Simulation summary

MnHfO₄ in P2/c (pH: 1) was studied in a Pourbaix diagram (r²SCAN+U, with tabulated energies of ions and oxides), where its highest energy above the Pourbaix hull at pH 1 for potentials from 1.23 to 1.8 V equals 0.17 eV per atom, its highest atomic fraction in aqueous or gaseous species (excluding O and H atoms) at pH 1 over the potential range 1.23 to 1.8 V equals 50 % and its volume of O-bearing solid corrosion products normalised to the parent volume where the parent is least stable in the 1.23 to 1.8 V window at pH 1 equals 0.6.